We ran DFT-LDA on a nanosheet of MoSeTe [No. 186] (1-layer) and found that its energy of formation is -0.45 eV/atom.

We ran PET-OMat-S (machine-learned potential) on Cl4Cs2Zn [No. 11] and found that its energy of formation is -1.87 eV/atom. Experiment gives Cl4Cs2Zn (Pnma) a formation enthalpy of -1340.5 kJ/mol (298.2 K, solution calorimetry).

We ran PET-MAD-S 1.6 (machine-learned potential) on AlGa5N6 [No. 157] and found that its energy of formation is -0.84 eV/atom.

We ran r2SCAN meta-GGA on HfO4Ti [No. 12] (remark: doubtful: it includes the strain energy of another functional's geometry) and found that its energy of formation is -3.61 eV/atom. In experiments on HfO4Ti (orthorhombic alpha-PbO2 type, disordered, Pbcn), the formation enthalpy is -2034 kJ/mol, or -3.513 eV/atom (powder, 298 K, oxide-melt solution calorimetry with tabulated oxide enthalpies).